{"compound": "IrNi3Si4", "space_group": "Pm", "method": "GGA-PBE", "volume [Å³/atom]": 12.9}
{"compound": "Sr2Sc2CAs2", "space_group": "P-6m2", "method": "GGA-PBEsol", "remark": "doubtful", "density of states within about 0.2 eV of the Fermi level [states/eV per atom]": 0.209}
{"compound": "Mg3PAs", "space_group": "Cmme", "system": "(100) biaxial strain, ε = -3%", "method": "GGA-PBEsol", "theoretical band gap [eV]": 0.68}
{"compound": "CdTe", "space_group": "P6_3/mmc", "method": "PET-OMat-S (machine-learned potential)", "volume [Å³/atom]": 29.3, "expt.": "CdTe (F-43m): volume 34.01 Å³/atom (diffraction)"}